DFT results

cubic YN [Fm-3m] by DFT-LDA => volume per atom 13.9 Å3/atom; vs experiment: volume = 14.65 Å³/atom (diffraction)
trigonal In₂AlSb₃ [P3m1] by DFT (PBEsol) => volume per atom 32.8 Å3/atom
trigonal Si₂CGe [P3m1], (11-20) surface, 5.1 Å slab by DFT (PBEsol) => mean nearest-neighbour distance 1.996 angstrom, film thickness t from the outermost nuclear positions 4.590 angstrom, closest atom–atom distance 1.797 angstrom
2H-SnS2 [P-3m1], sheet, 2 layers by r²SCAN+D3(BJ) => E_vac − E_VBM 7.04 eV; vs experiment: SnS2 (P-3m1): ionisation energy = 6.44 eV (single crystal, 300 K, slight surface contamination, possible band bending, XPS)
monoclinic Ga₃As₂PO₁₂ [C2] by DFT (PBEsol) => compression modulus 35 GPa
orthorhombic Ni₃Ag₃Al₂ [Pmm2] by DFT (PBEsol) (remark: doubtful: it includes the strain energy of another functional's geometry) => enthalpy of formation -0.08 eV per atom
tetragonal ordered Sn₀.₅Si₀.₅O₂ [P-42₁m] by HSE06@PBE => computed energy gap 3.58 eV
rhombohedral ordered Zr₀.₅Ti₀.₅N [R-3m], (10-10) surface, 4.5 Å slab by DFT (PBE) => mean nearest-neighbour distance 2.004 angstrom, film thickness t from the outermost nuclear positions 3.425 angstrom, closest atom–atom distance 1.902 angstrom
orthorhombic WTe₂ by PBE+D3(BJ) => DOS within ~0.4 eV of EF 0.289 states/eV per atom
rhombohedral MnBiSbTe₄ [R3m], nanosheet, number of layers: 1 by DFT (r2SCAN) => computed energy gap 0.79 eV
tetragonal CsFe₂As₂ [I4/mmm], (101) surface, 3.6 Å slab by DFT (PBEsol) => DOS within ~0.2 eV of EF 0.696 states/eV per atom, electron spin polarization in an energy window around EF -69.95 %, largest local spin magnetic moment μ_spin 2.063 μB
1T-CrTe₂ by rev-vdW-DF2 => volume per atom 25.2 Å3/atom